Calculated properties

| Compound | Symmetry | System | Method | Remark | Result | experiment |
|---|---|---|---|---|---|---|
| NbTaCN | P63mc | - | HSEsol | - | average DOS within approximately ±0.4 eV of the Fermi level 0.255 states/eV per atom | - |
| Pd2AuIn intermetallic | P4/mmm | neutral carbon interstitial (C(i)), 32 atoms per supercell, pure elements as reference | r2SCAN+SOC | doubtful: it includes the strain energy of another functional's geometry | formation enthalpy 3.4 eV | - |
| CsRbPdS2 (cesium rubidium palladium sulfide) | Imm2 | (1 0 0) surface plane, 11.0 Å thick film | r2SCAN+SOC | - | EA 1.9 eV | - |
| SrMgPt2Si2 | P-3m1 | neutral Si vacancy, 54-atom cell | r²SCAN | - | mean outward relaxation of the nearest neighbours around the defect 0.033 angstrom; maximum change in position of a host atom 0.208 angstrom | - |
| ZnAgCuSiS4 | Pc | - | HSE06 | - | calculated band gap E_g 2.6 eV | - |
| Ge2N2O | Cm | Cd substituting for Ge, 1 in 12 | r2SCAN+D3(BJ)-ATM | - | total spin magnetic moment of the cell 2 μ_B; largest on-site spin moment 0.673 μ_B | - |
| α-magnesium sesquicarbide | - | - | vdW-DF-cx | - | calculated largest energy gap near the Fermi level 1.646 eV; calculated HOMO-LUMO gap 1.646 eV | - |
| In3PAs2(1 0 0) | Imm2 | 8.5 Å thick film | PBEsol | - | EA 4.0 eV | - |
| Cd2HgS3 | Cmc21 | (100) surface, 12.4 Å film | PBEsol | - | EA 4.6 eV | - |
| Pt3Ag7 | Pmm2 | - | r²SCAN | - | average DOS within approximately ±0.2 eV of the Fermi level 0.473 states/eV per atom | - |
| Ga4ZnAs4S(11-20) | R3m | 4.0 Å thick film | r²SCAN | - | EA 3.6 eV | - |
| hexagonal YH3O3 | P63/m | barium substituting for yttrium (Ba(Y)), site fraction 1/4 | LDA | doubtful: the moment doesn't fit the electron count, so bands are partly filled on this k-mesh | total spin magnetic moment of the cell 0.680 μ_B; largest on-site spin moment 0.044 μ_B | - |
| Zr2AuB2 (zirconium gold boride) | Cmmm | hafnium substituting for zirconium (Hf(Zr)), site fraction 1/12 | r²SCAN | - | energy of substitution 0.1 eV | - |
| Zn4CdS2Te3 | Cm | - | r2SCAN+D3(BJ)-ATM | - | volume per atom 25 Å³ per atom | - |
| NiAu5 intermetallic | - | thin (100)-oriented layer, film thickness ca. 13 Å, Miller indices {100} in the underlying tetragonal lattice, Cu substitution at the outermost Au positions | MGGAC | - | workfunction 4.7 eV | - |
| EuHg | Pm-3m | - | HSE06 | - | net magnetization 3.5 μB per atom | - |
| calcium orthogermanate (Ca2GeO4) | Fddd | - | r²SCAN | - | Debye temperature from elastic wave velocities 482.4 K | - |
| Cu10Sn3 | P63/m | Bi substituting for Sn, 1 in 6 | MS0 | - | average DOS within approximately ±0.4 eV of the Fermi level 0.244 states/eV per atom | - |
| FePd6Al intermetallic | P4/mmm | neutral vacancy on the iron sublattice (V(Fe)), 32 atoms per supercell, pure elements as reference | SCAN+rVV10 | doubtful: it includes the strain energy of another functional's geometry | formation enthalpy 2.1 eV | - |
| Hf3ZrO8 (hafnium zirconium oxide) | C2/m | neutral vacancy on the oxygen sublattice (V(O)) (site 1 of 3), cell size N_atoms = 36 | PBEsol | - | calculated largest energy gap near the Fermi level 2.514 eV; calculated HOMO-LUMO gap 0.865 eV | - |
| calcium orthovanadate (Ca3V2O8) | C2/m | iron substituting for calcium (Fe(Ca)) (site 1 of 2), site fraction 1/12 | r2SCAN+rVV10 | - | total spin magnetic moment of the cell 4 μ_B; largest on-site spin moment 3.591 μ_B | - |
| TaSe2 | R-3m | sheet, 3 layers | vdW-DF2 | - | workfunction 5.1 eV | TaSe2 (P63/mmc): work function 5.5 eV (film, 4 layers, in-situ ultraviolet photoemission) |
| Cr2RhN | P-6m2 | neutral N vacancy, 36-atom cell | r²SCAN | - | average DOS within approximately ±0.4 eV of the Fermi level 0.929 states/eV per atom | - |
| Na2Cu2ZrS4 | C2/m | (001) surface, 6.5 Å film | HSE06 | - | EA 2.2 eV | - |
| ScRhPtIn | I-4m2 | (100) surface, 12.8 Å film | r²SCAN | - | average DOS within approximately ±0.2 eV of the Fermi level 0.413 states/eV per atom | - |
| Hg2SSe | P3m1 | neutral Hg vacancy (next to 1 S and 3 Se), 36-atom cell | r²SCAN | - | mean outward relaxation of the nearest neighbours around the defect -0.267 angstrom; maximum change in position of a host atom 0.300 angstrom | - |
| Rb4Hg2O (rubidium mercury oxide) | C2/m | (1 1 0) surface plane, 12.4 Å thick film | r²SCAN | - | γ_surf 0.2 J/m² | - |
| TiNb5Al2C4 | P3m1 | Zr substituting for Nb (site 2 of 5), 1 in 20 | r²SCAN | - | average DOS within approximately ±0.4 eV of the Fermi level 0.321 states/eV per atom | - |
| Pb7S2Se5 | C2/m | Bi substituting for S, 1 in 6 | PBEsol | - | energy of substitution 2.2 eV | - |
| TaW2SnS8 (tantalum tungsten tin sulfide) | - | selenium substituting for sulfur (Se(S)) (next to 3 W) in a sheet, site fraction 1/32 | r²SCAN | - | a-axis length 3.314 angstrom; lattice parameter b 11.70 angstrom; height difference Δz between the highest and lowest atoms 3.305 angstrom; mean dopant-site bond length (CN = 3) 2.538 angstrom; relative variation of the area per atom 0.190 % | - |
| Ba6PtSb2 (barium platinum antimonide) | P31m | arsenic substituting for antimony (As(Sb)), site fraction 1/6 | r²SCAN | - | average DOS within approximately ±0.4 eV of the Fermi level 0.865 states/eV per atom | - |
| ScCd3InO6 (scandium cadmium indium oxide) | R3m | lead substituting for indium (Pb(In)), site fraction 1/4 | HISS | doubtful | total spin magnetic moment of the cell 0.500 μ_B; largest on-site spin moment 0.123 μ_B | - |